DFT results

HSE06 hybrid DFT predicts that tetragonal CoFe5Mn2 (#99) (remark: doubtful: it includes the strain energy of another functional's geometry) has a formation energy from the elements of 0.36 eV atom⁻¹.
DFT-LDA gives orthorhombic Ni2CoMn (#47) (ε_biax = +1.5% in the (001) plane, all other strains zero) a magnetic moment of 0.00 μB per atom.
EAM (force field) predicts that Pd3CoPtNi7 (Pmm2) has a bulk modulus B of 168 GPa.
DFT (PBEsol) predicts that monoclinic ordered Ba0.5Sr0.5Cd2O3 (#12) has a ⟨dNN⟩ (Cd site, 6-fold coordination) of 2.400 Å.
r2SCAN meta-GGA predicts that triclinic ordered Ag2Si0.5Ge0.5S3 (#1) has a D_calc of 4.633 g/cm^3, an average distance from each atom to its closest neighbor of 2.267 Å, an a of 6.528 Å, a lattice parameter b of 6.659 Å, a c lattice constant of 7.004 Å and a ⟨dNN⟩ (Ag site, 4-fold coordination) of 2.561 Å.
rVV10 gives trigonal Sn2VSe6 (#162) (remark: not the ground state; doubtful) a calculated E_gap of 0.00 eV.
DFT-LDA gives orthorhombic Ni2SrO3 (#65) a density of states N(E) averaged over approximately EF ± 0.2 eV of 0.692 states/eV per atom, a spin polarisation of the electronic states near the Fermi level of -27.90 % and a maximum atom-resolved spin moment of 0.272 μB.
DFT-LDA predicts that Mo3WTe8 (Imm2) (-2.4% uniaxial strain along [100]) (remark: doubtful) has a harmonic mean of the directional hole effective masses of 0.646 m0.
rev-vdW-DF2 predicts that monoclinic NS (#14) (remark: doubtful) has a harmonic mean of the directional hole effective masses of 2.206 m0.
CAM-B3LYP gives monoclinic TiCaP2O8 (#12) (under biaxial strain of +2.4% in the (100) plane) a threshold energy for strong absorption (10 per micrometer) of 7.698 eV, a R(589 nm) of 5.899 %, a real part of the complex refractive index at 589 nm of 1.642, a k at 589 nm of 0.000, a real part of the complex refractive index at 193 nm of 1.839 and a k at 193 nm of 0.000.
HSE12 predicts that orthorhombic RuP4 (#20) has an electron effective mass m* of 0.34 m0.
DFT (PBEsol) predicts that trigonal CrLiTe2 (#164) (spiral magnetic structure, 120° turn angle) has a maximum atom-resolved spin moment of 3.021 μB and an energy relative to the ferromagnetically initialized state of -2.428 meV per Cr atom. Measurements on CrLiTe2 (P-3m1) find an ordered moment of 3.09 μB (for Cr, 1.8 K, neutron powder diffraction).
HSE06 hybrid DFT gives hexagonal MoN (#194) (ε_[1-100] = +0.8%, uniaxial) a mean atomic volume of 9.8 Å³ per atom. Measurements on unstrained MoN (P63mc) find a volume of 10.01 Å³/atom (diffraction).
DFT (PBEsol) predicts that Ru2Co3Pd2 (C2/m) (on the lattice of Fe2Co3Pd2) has a magnetic moment of 0.62 μB per atom.
HSE06 hybrid DFT predicts that monoclinic Ta2Se3 (#11) (ε_[100] = +1%, uniaxial) has a density of states N(E) averaged over approximately EF ± 0.2 eV of 0.290 states/eV per atom.
HSE06 hybrid DFT predicts that tetragonal Al8Cu4Np (#139) (under biaxial strain of +4.5% in the (001) plane) has a calculated E_gap of 0.00 eV.
r2SCAN meta-GGA gives rhombohedral PbCsBr3 (#167) a formation energy from the elements of -1.61 eV atom⁻¹.
PET-MAD-S 1.6 (machine-learned potential) predicts that monoclinic Cs2Te5 (#12) has a G_VRH of 7.35 GPa, a Hill Young's modulus EH of 18.78 GPa, a polycrystalline Poisson's ratio ν (Hill average) of 0.277, a longitudinal sound velocity vl (polycrystalline) of 2.188 km s⁻¹, a polycrystalline shear wave velocity of 1.215 km s⁻¹ and a Debye temperature from elastic wave velocities of 115.0 K.
HSE06+D3 gives monoclinic C13H10N4O5 (#5) (under biaxial strain of +1.5% in the (010) plane) a first-shell C bond distance (max.) of 1.457 Å and an εzz (z normal to the (010) plane) of -0.993 %.
DFT (PBEsol) gives rhombohedral InPd3NiLu (#160) a density of states N(E) averaged over approximately EF ± 0.2 eV of 0.605 states/eV per atom.
HSE06+D3(BJ) gives triclinic C10H8Cl2F2N2Pt (#2) (pressure: 0.5 GPa) a calculated E_gap of 3.70 eV.
r2SCAN meta-GGA gives orthorhombic ordered Cs0.5Na0.5BiTi2O6 (#38) (remark: doubtful) an electron effective mass m* of 1.25 m0.
r2SCAN+rVV10 predicts that orthorhombic Ga2RuHf (#63) has a density of states N(E) averaged over approximately EF ± 0.2 eV of 0.652 states/eV per atom.
DFT (PBEsol) gives hexagonal InRhU (#189) (under biaxial strain of +1.5% in the (0001) plane) an εzz (z normal to the (0001) plane) of -2.205 %.
r2SCAN meta-GGA gives monoclinic ordered Cd0.125Hg0.375Mg0.5S0.25Se0.75 (#8) (ε_[010] = -1%, uniaxial) a mean atomic volume of 26.8 Å³ per atom.
PET-MAD-S 1.6+D3(BJ) (machine-learned potential) gives tetragonal ordered Mg0.25Zn0.5Hg0.25S (#82) a bulk modulus B of 68 GPa.
WC predicts that rhombohedral ZnPdY2O6 (#148) has a mean atomic volume of 11.7 Å³ per atom.
r2SCAN meta-GGA gives orthorhombic AlCuTe2 (#40) a ΔE vs. I-42d order of 39.51 meV per atom.
r2SCAN meta-GGA gives LiBi (P63/mmc) a Fermi-surface average of vF of 6.793 10⁵ m/s.
rVV10 predicts that monoclinic MoV2Te6 (#12) has a formation energy from the elements of -0.21 eV atom⁻¹.
PET-MAD-S 1.6 (machine-learned potential) predicts that tetragonal Zn4BeTe5 (#82) has a lowest q = 0 optical phonon frequency ν_opt (minus sign if imaginary) of 68.76 cm⁻¹.
rSCAN gives orthorhombic ordered Mg0.5Hg0.5Te (#31) (ε_[010] = -1.5%, uniaxial) a calculated direct band gap of 0.949 eV.